We ran MACE-MPA-0 (machine-learned potential) on VW$_2$Si$_6$ [C2/m] and found that its Hill shear modulus is 169.6 GPa, its Hill Young's modulus E$_H$ is 417.4 GPa, its ν$_{VRH}$ is 0.231, its longitudinal wave speed c$_L$ in a polycrystal is 7.714 km s⁻¹, its transverse sound velocity v$_t$ of the polycrystalline aggregate is 4.564 km s⁻¹ and its θ$_D$ from elastic constants is 635.1 K.
When Ba3Sr [Fm-3m] is calculated with PET-OMAD-S (machine-learned potential), the Hill shear modulus is 5.30 GPa, the Hill Young's modulus E$_H$ is 13.29 GPa, the alloy formation energy referenced to the Im$\bar{3}$m phases of strontium and barium is 1.030 meV/atom and the ν$_{VRH}$ is 0.254.
We ran PET-OMat-S (machine-learned potential) on CoPtNi [P3m1] and found that its Hill shear modulus is 97.23 GPa, its Hill Young's modulus E$_H$ is 252.4 GPa, its elastic stiffness constant C$_{11}$ is 376.8 GPa, its elastic stiffness constant C$_{12}$ is 149.5 GPa, its elastic stiffness constant C$_{13}$ is 115.8 GPa and its elastic stiffness constant C$_{33}$ is 360.5 GPa.
We ran SevenNet-0+D3(BJ) (machine-learned potential) on Sc$_2$GeSiO$_7$ [Cm] and found that its Hill shear modulus is 56.31 GPa, its Hill Young's modulus E$_H$ is 149.0 GPa, its highest Γ-point phonon frequency of the simulation cell is 1054 cm^-1, its ν$_{VRH}$ is 0.323, its longitudinal wave speed c$_L$ in a polycrystal is 7.549 km s⁻¹ and its transverse sound velocity v$_t$ of the polycrystalline aggregate is 3.863 km s⁻¹.
When GaPb$_2$Sn$_2$ [P2/c] is calculated with PET-OMat-S (machine-learned potential), the Hill shear modulus is 8.80 GPa and the Hill Young's modulus E$_H$ is 24.69 GPa.
We ran GGA-PBE on cubic boron arsenide [F$\bar{4}$3m] and found that its Hill shear modulus is 124.9 GPa, its Hill Young's modulus E$_H$ is 284.8 GPa, its elastic stiffness constant C$_{11}$ is 266.3 GPa, its elastic stiffness constant C$_{12}$ is 64.72 GPa, its elastic stiffness constant C$_{44}$ is 144.1 GPa and its ν$_{VRH}$ is 0.140. In the lab, it shows a shear modulus of 128 GPa (zincblende, single crystal, averaged), a Young's modulus of 388 GPa (cubic, single crystal), a C11 of 285 GPa (zinc blende, single crystal, surface acoustic waves and picosecond ultrasonics), a C12 of 79.5 GPa (zinc blende, single crystal, from C11 and literature bulk modulus), a C44 of 149 GPa (zinc blende, single crystal, 300 K, picosecond ultrasonics with literature bulk modulus) and a Poisson's ratio of 0.22 (cubic).
We ran EAM (force field) on Ti$_2$CuAl [Pmmm] (remark: doubtful: it relaxed to a cell whose proportions differ from the given one's by over 8%) and found that its Hill shear modulus is 33.41 GPa, its Hill Young's modulus E$_H$ is 90.33 GPa, its ν$_{VRH}$ is 0.352, its longitudinal wave speed c$_L$ in a polycrystal is 5.510 km s⁻¹, its transverse sound velocity v$_t$ of the polycrystalline aggregate is 2.634 km s⁻¹ and its θ$_D$ from elastic constants is 349.6 K.
When Ti$_4$Fe$_3$Co [Im$\bar{3}$m] is calculated with PET-OMat-S (machine-learned potential), the Hill shear modulus is 78.27 GPa, the Hill Young's modulus E$_H$ is 204.6 GPa, the highest Γ-point phonon frequency of the simulation cell is 300.2 cm^-1, the mixing energy relative to TiFe and TiCo in the Pm$\bar{3}$m structure is 3.981 meV/atom, the ν$_{VRH}$ is 0.307 and the longitudinal wave speed c$_L$ in a polycrystal is 6.480 km s⁻¹.